* Mg₃PAs (Cmme, No. 67), (100)-plane biaxial strain: -2%: GGA-PBEsol calculated band gap 0.73 eV
* RhP₄ (Immm, No. 71): PBE+D3(BJ) calculated band gap 0.00 eV
* Ba₂ScNbO₆ (P4/mmm, No. 123): DFT-LDA calculated band gap 0.49 eV
* Pt3TeO6 (R3): B3LYP calculated band gap 0.70 eV
* ordered WS₁.₂Se₀.₈ (Cm, No. 8), (001) biaxial strain, ε∥ = -2.4%, ε⊥ = 0: DFT-LDA calculated band gap 0.91 eV
* Mo4SSe5Te2 (P3m1), P3m1 order with 15% unlike pairs: GLLB-SC calculated band gap 0.40 eV
* ordered Al₀.₅Ga₀.₅N (P3m1, No. 156): HSE06 hybrid DFT calculated band gap 4.17 eV
* HfSi₅N₈ (Pm, No. 6), lattice fixed to that of GeSi₅N₈: PBE0@PBE calculated band gap 5.26 eV
* MoPtP₂F₂ (P3m1, No. 156), at 1.5 GPa: TPSS calculated band gap 0.00 eV
* Pd3Au3Sn2 (R-3m): revTPSS calculated band gap 0.00 eV
* VNiGe₂Si₂ (F222, No. 22): GGA-PBE calculated band gap 0.00 eV
* Ta₂SbVO₁₀ (Pm, No. 6): LAK calculated band gap 1.31 eV
* antiperovskite Sc₃AlC (Pm3̄m, No. 221): r2SCAN meta-GGA calculated band gap 0.00 eV
* LaLuO₂S (P3m1, No. 156): PBE0@PBE calculated band gap 4.73 eV
* MgCdZnTe₃ (P3m1, No. 156): HSE06@PBE calculated band gap 1.86 eV
* Ba₂TiSnO₆ (P4/mmm, No. 123), uniaxial strain ∥ [110]: +1.5%: r2SCAN meta-GGA calculated band gap 2.22 eV
* AlBN₂ (R3m, No. 160): HSE06@PBE calculated band gap 4.47 eV
* CdC12, sheet: GGA-PBEsol calculated band gap 0.00 eV
* TiO₂ (P3₁21, No. 152): HSE06 hybrid DFT calculated band gap 5.00 eV [observed: TiO2 (I41/amd): optical gap 3.2 eV (the edge, not the first allowed direct transition, at room temperature, by optical absorption)]
* Sc₂GaN₃ (Immm, No. 71): GGA-PBE calculated band gap 0.87 eV
* HfO₂ (P3̄m1, No. 164): GW (G0W0@PBE) calculated band gap 6.37 eV [observed: HfO2 (phase not stated): band gap 5.68 eV (approximate value)]
* Tl₂VCS (P6̄m2, No. 187), AFM stacking of FM (101̄0) layers: DFT-LDA calculated band gap 0.00 eV
* ScGaO₃ (R3̄, No. 148), lattice fixed to that of InGaO₃: DFT-LDA calculated band gap 3.62 eV
* TiNbSi4 (Amm2): TPSS calculated band gap 0.00 eV
* LaYO₃ (C2/m, No. 12): r2SCAN meta-GGA calculated band gap 4.41 eV
* hexagonal ZnTe (P6₃mc, No. 186), (0001)-plane biaxial strain: +0.5%: GGA-PBEsol calculated band gap 1.03 eV [observed: ZnTe (P63mc): band gap 2.3 eV (nanostructure, micro-photoluminescence of single nanowires at room temperature)]
* Ge₂SnSe₂Te (Imm2, No. 44): GGA-PBEsol calculated band gap 0.00 eV
* Ge₂SnSiO₈ (Pm, No. 6): HSE06@PBE calculated band gap 3.59 eV
* CdHgSSe (R3m, No. 160): HSE06 hybrid DFT calculated band gap 0.80 eV
* Pb2ZnCl6 (I4/mmm): HSE06@PBE calculated band gap 3.29 eV
* Pt₃CoGeSi₃ (Pm, No. 6), (001)-plane biaxial strain: -1%: r2SCAN meta-GGA calculated band gap 0.00 eV
* AgGaSeTe (Cc, No. 9), (001)-plane biaxial strain: -1.2%: GLLB-SC calculated band gap 0.92 eV